Calculated properties

Formula	Symmetry	Case	Functional	Result	experiment
iridium(III) bromide	No. 12	-	PBE+D3(BJ)	calculated band gap Eg 1.37 eV	-
Mg₄CdO₅	No. 119	oxygen-site nitrogen (NO) (site 3 of 3), 20% N	mBJ	net spin magnetisation per cell 1 μB; largest atomic spin magnetic moment 0.808 μB	-
Th2S3-type titanium(III) oxide	-	-	PBE	V/N 9.2 Å³/atom	Ti2O3 (R-3c): volume 10.44 Å³/atom (diffraction)
Al₃CuAg	No. 156	(112̄0) face, 4.2 Å film	EAM (force field)	surface energy σ 1.00 J/m2	-